triclinic AlGa₅P₅As (space group P1, #1), Te_{P} defect (site 5 of 5), 1 of 10 replaced | r2SCAN meta-GGA | calculated widest gap near the Fermi level: 0.425 eV | calculated gap between filled and empty levels: 0.000 eV
beta-Ge3N4 (space group P63/m), Sb substituting for N (site 2 of 2), 1 in 16 | HSE06 hybrid DFT | calculated widest gap near the Fermi level: 1.061 eV
alpha-Si₃N₄, Cd_{Si} defect (site 2 of 2), 1 of 12 replaced | TM (remark: doubtful: the moment doesn't fit the electron count, so bands are partly filled on this k-mesh) | calculated widest gap near the Fermi level: 3.417 eV | calculated gap between filled and empty levels: 0.000 eV [experimental value: undoped Si3N4 (P31c): optical gap 5.6 eV (powder, diffuse reflectance edge)]
triclinic SnAuAs (space group P1, #1) | B3PW91 (remark: doubtful) | calculated widest gap near the Fermi level: 0.825 eV | calculated gap between filled and empty levels: 0.825 eV
trigonal Sn₃Pb₃SSe₅ (space group P3m1, #156), neutral Sn_{Se} defect (site 2 of 5), supercell of 36 atoms | LC-ωPBE+SOC | calculated widest gap near the Fermi level: 1.507 eV | calculated gap between filled and empty levels: 1.507 eV
Ga3AlAs4 (space group P-4m2), Se substituting for As (next to 2 Al and 2 Ga), 1 in 16 | r2SCAN meta-GGA | calculated widest gap near the Fermi level: 1.108 eV | calculated gap between filled and empty levels: 0.000 eV [experimental value: Ga0.75Al0.25As (alloy, F-43m): band gap 1.81 eV (film, 300 K, direct, reflectivity)]
lithium niobate-type ZnGeO₃ | DD-PBE0 | calculated widest gap near the Fermi level: 4.228 eV | calculated gap between filled and empty levels: 4.228 eV
cubic RuYKH₆ (space group F4̄3m, #216) | GGA-PBEsol | calculated widest gap near the Fermi level: 2.188 eV | calculated gap between filled and empty levels: 2.188 eV
rhombohedral MnZnCa₃O₆ (space group R3̄c, #167) | HSE06 hybrid DFT (remark: not the ground state) | calculated widest gap near the Fermi level: 4.215 eV | calculated gap between filled and empty levels: 4.215 eV | largest spin moment on one atom: 2.740 μB [experimental value: ordered moment 2.43 μB (for Mn, neutron powder diffraction)]
beta-CuCNS (space group P6₃mc, #186), Na_{Cu} defect, 1 of 8 replaced | HSE06 hybrid DFT | calculated widest gap near the Fermi level: 3.522 eV | calculated gap between filled and empty levels: 3.522 eV [experimental value: undoped CuCNS (P63mc): band gap 3.6 eV]
monoclinic KH₃Cu₂P₂O₈F₂ (space group C2/m, #12) | HISS (remark: doubtful) | calculated widest gap near the Fermi level: 5.210 eV
wurtzite GaAs | HISS | calculated widest gap near the Fermi level: 1.730 eV | calculated gap between filled and empty levels: 1.730 eV [experimental value: GaAs (phase not stated): band gap 1.42 eV (298 K, direct, high purity)]
monoclinic Zn₇CdTe₈ (space group Cm, #8) | HSE06 hybrid DFT | calculated widest gap near the Fermi level: 1.885 eV | calculated gap between filled and empty levels: 1.885 eV
tetragonal Li₈N₂Te (space group I4₁md, #109), P_{Te} defect, 1 of 4 replaced | HSE06 hybrid DFT | calculated widest gap near the Fermi level: 3.233 eV | calculated gap between filled and empty levels: 0.000 eV
Bi2SiO5 (space group Cmc21), Ge substituting for Si, 1 in 4 | HSE06 hybrid DFT | calculated widest gap near the Fermi level: 4.015 eV | calculated gap between filled and empty levels: 4.015 eV
monoclinic ZnCd₂Te₃ (space group C2, #5), Bi_{Cd} defect (site 1 of 3), x_Bi = 12.5% | HSE06 hybrid DFT | calculated widest gap near the Fermi level: 1.157 eV | calculated gap between filled and empty levels: 0.000 eV
rhombohedral Sc₂MgGeO₆ (space group R3, #146) | r2SCAN+rVV10 | calculated widest gap near the Fermi level: 5.098 eV | calculated gap between filled and empty levels: 5.098 eV
X1-Lu₂SiO₅ | HSE06 hybrid DFT | calculated widest gap near the Fermi level: 6.281 eV | calculated gap between filled and empty levels: 6.281 eV [experimental value: Lu2SiO5 (C2/c): optical gap 6.6 eV (8 K)]
tetragonal In₂KClBr₂ (space group I4/mmm, #139), neutral v_{Br} defect, supercell of 30 atoms | vdW-DF3-opt2 | calculated widest gap near the Fermi level: 1.524 eV | calculated gap between filled and empty levels: 0.000 eV
fergusonite NbYO₄, Zn_{Nb} defect, 1 of 4 replaced | DD-r2SCANH | calculated widest gap near the Fermi level: 2.318 eV | calculated gap between filled and empty levels: 1.297 eV | net spin moment of the cell: 3 μB | largest spin moment on one atom: 0.769 μB [experimental value: undoped NbYO4 (C2/c): band gap 4.1 eV (powder, absorption edge and luminescence excitation)]
orthorhombic KCsSb₃ (space group Fmmm, #69), neutral v_{K} defect, supercell of 30 atoms | HSE06 hybrid DFT | calculated widest gap near the Fermi level: 0.273 eV | calculated gap between filled and empty levels: 0.000 eV
2H-MoS2 (space group P63/mmc) | r2SCAN-L | calculated widest gap near the Fermi level: 0.967 eV | calculated gap between filled and empty levels: 0.967 eV
Pt2S3Se, sheet | r2SCAN+D3(BJ) | calculated widest gap near the Fermi level: 1.833 eV | calculated gap between filled and empty levels: 1.833 eV
rhombohedral Ga₂In₃N₅ (space group R3m, #160), neutral Nᵢ defect, supercell of 30 atoms | GGA-PBEsol (remark: doubtful: the moment doesn't fit the electron count, so bands are partly filled on this k-mesh) | calculated widest gap near the Fermi level: 0.246 eV | calculated gap between filled and empty levels: 0.000 eV